DFT results

## HgCdSeTe (P3m1)
PBEsol results
atomic volume: 31.4 Å³ per atom

## WP2 (C2/m)
PBEsol results
D(E) averaged from about 0.2 eV below to about 0.2 eV above EF: 0.270 states/eV per atom

## 4H-silicon carbide, applied [11-20]–[1-100] shear of +3.6%
PBEsol results
static dielectric constant: 10.6
measured: unstrained SiC (4H, P63mc): static permittivity = 9.7 (300 K)

## ScZr3 (Pm-3m)
r²SCAN results
remark: doubtful
DOS at EF: 1.582 states/eV per atom

## ZrHf2SiO8 (I-4m2)
MACE-MPA-0 (machine-learned potential) results
E_f: -3.29 eV/atom

## Au4LaRbO8 (I-4)
MACE-MPA-0 (machine-learned potential) results
atomic volume: 15.1 Å³ per atom

## ZnGa2Se4 (Ama2)
PBE+D3(BJ) results
E_f: -0.60 eV/atom

## TiO2 (Pnma), -1% biaxial strain in the (010) plane
PBE results
atomic volume: 16.8 Å³ per atom
measured: unstrained TiO2 (P42/mnm): volume = 10.41 Å³/atom (diffraction)

## ReCu2Br6, isolated sheet
LDA results
computed band-gap energy: 0.20 eV

## β-tin nitride
PBEsol results
Hill-averaged shear modulus GH: 31.36 GPa
Young's modulus E in the Hill approximation: 86.24 GPa
C11: 142.9 GPa
C12: 108.9 GPa
C13: 71.47 GPa
C33: 257.3 GPa
measured: Sn3N4 (γ, spinel, Fd-3m): shear modulus = 64 GPa (nanoindentation)

## CoCu (P3m1), +1% biaxial strain in the (0001) plane
PBE results
atomic volume: 11.7 Å³ per atom

## barium iron niobate (P4/mmm)
r²SCAN results
remark: not the ground state
E_f: -2.86 eV/atom